BiNbSe₄ [Pmn2₁] by LDA -> volume 25.3 A^3/atom
Co₃Ru₂Si₅ [P4/mmm], neutral Co antisite on the Si site (CoSi) (site 3 of 3), 40 atoms per supercell, pure elements as reference by PBEsol -> formation enthalpy 0.89 eV
AlAs₃GaIn [P1], neutral Al antisite on the Ga site (AlGa) (site 2 of 2), simulation box of 24 atoms by PBE -> mean outward displacement of first-shell atoms from the defect site -0.014 Å, maximum displacement of a host atom from its unrelaxed position 0.021 Å
MoN₂Ti [P-3m1] by rVV10 -> density of states N(E) averaged over approximately EF ± 0.2 eV 0.265 states/eV per atom
AlAsInSb [P3m1], (11-20)-oriented surface, film thickness 6.5 Å by r2SCAN -> calculated min. direct gap 1.387 eV
InNi₂Sb [Pmn2₁], (100)-oriented surface, film thickness 5.7 Å by PBE -> specific surface energy 1.07 J m-2
SiGeN2O [P21], (100) surface, 14.5 Å film by HSE06@PBE -> calculated min. direct gap 4.370 eV
alpha-cristobalite-like carbon dioxide, (001)-oriented surface, film thickness 12.7 Å by r2SCAN+D3(BJ) -> specific surface energy -0.40 J m-2
ordered Zr₀.₅Ti₀.₅O₂ [C2/m], (100)-oriented surface, film thickness 5.1 Å by PBEsol -> calculated VBM–CBM gap 2.32 eV; vs experiment: bulk Zr0.5Ti0.5O2 (alloy, Pbcn): band gap 3.65 eV (diffuse reflectance at room temperature)
Sr4Hf2ZrTiO12 [P4/m] by PBEsol -> heat of formation -3.42 eV atom⁻¹
dhcp aluminium, (0001)-oriented surface, film thickness 11.8 Å by PBE -> work function 4.04 eV; vs experiment: Al (Fm-3m): work function 4.08 eV (approximate, electrode metal)
ferroelectric lithium metatantalate [R3c], (11-20)-oriented surface, film thickness 10.4 Å by HSE06@PBE -> electron affinity χ 2.59 eV
CGeSi₆ [Cm], (010)-oriented surface, film thickness 5.5 Å by PBEsol (remark: doubtful: the cells may differ in a second way, such as a distortion that only some of them made, so their differences needn't come from the stated change) -> calculated VBM–CBM gap 0.00 eV
demicheleite-(I) (bismuth thioiodide), neutral Bi antisite on the S site (BiS), simulation box of 24 atoms by r2SCAN+rVV10 -> total spin magnetic moment of the cell 1 Bohr magnetons, largest local magnetic moment (spin contribution) 0.250 Bohr magnetons
In2GaAlAs3P [Cm], (010) surface, 10.3 Å film by PBE -> electron affinity χ 4.04 eV
platinum (Pt) [I4/mmm], neutral vacancy (VPt), (001) biaxial strain ε = -1%, 27-atom cell, relative to the pure elements by PBE (remark: doubtful) -> formation enthalpy 0.64 eV; vs experiment: Pt (Fm-3m): vacancy formation energy 30 kcal/mol (average of experimental values)